PBE gives monoclinic Ga₅AlAsSb₅ [Cm, no. 8] an E_form of -0.17 eV atom⁻¹.

PBEsol gives a sheet of Ga a computed bandgap of 0.00 eV.

PBEsol predicts that tetragonal TaAs [I4₁md, no. 109] (+1.5% (110) biaxial strain) (remark: without LO-TO splitting) has an ω_max(Γ) of 249 cm^-1. Experimentally, unstrained TaAs (non-centrosymmetric body-centred tetragonal, I41md) has a highest zone-centre phonon of 260.9 cm⁻¹ (single crystal, 300 K, polarized Raman scattering).

SevenNet-0 (machine-learned potential) predicts that monoclinic SrSnS₂ [P2₁/c, no. 14] (remark: without LO-TO splitting) has an ω_max(Γ) of 231 cm^-1.

PET-MAD-S 1.6 (machine-learned potential) predicts that trigonal TaWCrC [P3̄m1, no. 164] (-1.2% [0001] uniaxial strain) has a V/N of 13.0 A^3/atom.

PBEsol gives a nanosheet of SnGeSb₄Te₈ an electron affinity χ of 4.21 eV.

PBE predicts that trigonal Pt₂Al₃ [P3̄m1, no. 164] (at a pressure of 12 GPa) has a change in cell volume of -6.494 %.

LDA predicts that orthorhombic TiTaRuAl [Pmmm, no. 47] has a D(E) averaged from about 0.2 eV below to about 0.2 eV above EF of 0.867 states/eV per atom and a mean Fermi speed of 3.865 10⁵ m/s.